Simulation summary

r²SCAN run on Cd5S4Se(11-20) surface in No. 160, t_film = 6.3 Å finished: surface energy per unit area = 0.47 J m-2
LDA run on gallium aluminum nitride (GaAlN2) in No. 156, (11-20) facet, t_film = 9.5 Å finished: calculated Eg^dir = 2.173 eV
r2SCAN+rVV10 run on hcp iridium(10-10) surface, t_film = 9.5 Å finished: electronic DOS in a window of about ±0.2 eV centered on the Fermi energy = 1.142 states/eV per atom
rVV10 run on Mo2S2SeTe in No. 156, Se-site Bi (site 1 of 2), sublattice concentration 1/6 (remark: doubtful) finished: total spin moment ms of the cell = 0.477 μB, maximum local spin moment = 0.068 μB
LDA run on HfSSe in P3m1, sheet, 1 layer (remark: doubtful) finished: ionisation energy = 5.78 eV
HSE06@PBE run on Al2O3 (aluminum(III) oxide), (100)-oriented film, ~12 Å thick, outermost Al replaced by Ga finished: ionisation energy = 8.50 eV
PBE0 run on titanium tin selenide (TiSn2Se6) in No. 164 finished: calculated maximum bandgap in the neighbourhood of the Fermi energy = 1.458 eV, calculated energy gap between occupied and unoccupied states = 1.458 eV
rev-vdW-DF2 run on SrSi (strontium monosilicide) in No. 63, (100) facet, t_film = 9.4 Å (remark: doubtful: it includes the strain energy of another functional's geometry) finished: surface energy per unit area = 1.04 J m-2
HSE06 run on tin zirconium platinum sulfide (Sn2ZrPtS8), two-dimensional (2D) nanosheet finished: ionisation energy = 7.03 eV
LDA run on CrSb2 (chromium diantimonide) in No. 58, (010) facet, t_film = 10.1 Å finished: electronic DOS in a window of about ±0.2 eV centered on the Fermi energy = 0.733 states/eV per atom, spin polarization near EF = 22.61 %, maximum local spin moment = 3.365 μB
r²SCAN run on Pb2SSe in P4/mmm finished: calculated Eg^dir = 0.636 eV; vs measured: PbS0.5Se0.5 (alloy, Fm-3m): band gap = 0.33 eV (300 K)
HSE06@PBE run on zincblende gallium monoarsenide(110) surface in No. 216, t_film = 8.2 Å finished: ionisation energy = 5.32 eV; vs measured: ionisation energy = 5.56 eV (single crystal, (110) face, cleaved surface, photoelectric yield)
LAK run on Y2Si2O7 (YPS), (110)-oriented film, ~11 Å thick, outermost O replaced by Se finished: electron affinity (EA) = 2.45 eV
PBEsol run on magnesium scandium aluminum oxide (MgScAlO4) in No. 160 finished: calculated maximum bandgap in the neighbourhood of the Fermi energy = 4.247 eV, calculated energy gap between occupied and unoccupied states = 4.247 eV
PBEsol run on Heusler AlNi2Mn finished: electronic DOS in a window of about ±0.2 eV centered on the Fermi energy = 0.665 states/eV per atom, average electron speed at the Fermi level = 4.263 10⁵ m/s, spin polarization near EF = -32.98 %, maximum local spin moment = 3.260 μB
MACE-MPA-0 (machine-learned potential) run on Zr4C3N in R-3m, O substituting for N, 1 in 4 finished: substitution energy E_sub = -1.79 eV
LDA run on InSb (indium monoantimonide), (010)-oriented film, ~9 Å thick, outermost Sb replaced by As (remark: doubtful) finished: electronic DOS in a window of about ±0.2 eV centered on the Fermi energy = 0.497 states/eV per atom
PBEsol run on Bi2O2Se (bismuth oxyselenide) in No. 139, neutral Se interstitial, pure-element reservoirs, 25-atom supercell finished: ΔEf = 2.31 eV
GFN1-xTB (tight binding) run on elemental silicon-I finished: bulk modulus = 84 GPa; vs measured: bulk modulus = 97.83 GPa (single crystal, from single-crystal elastic constants)
PBEsol run on TiNbAl6 in C2/m, Ga substituting for Al (next to 8 Al, 1 Nb and 3 Ti), 1 in 18 finished: substitution energy E_sub = -0.02 eV
PET-OMat-S (machine-learned potential) run on Ni4La2SiGe3 in No. 38 finished: formation energy per atom = -0.72 eV/atom
LDA (VWN) run on Ba-Sn compound BaSn3 in No. 194 finished: electronic DOS in a window of about ±0.4 eV centered on the Fermi energy = 0.458 states/eV per atom
PBE+D3(BJ) run on beta-tellurium(IV) oxide, two-dimensional (2D) nanosheet, 2-layer slab finished: energy of cleavage = 0.55 J m-2
HSE06@PBE run on Al2Ga4P3As3 in No. 8 finished: calculated band gap = 1.71 eV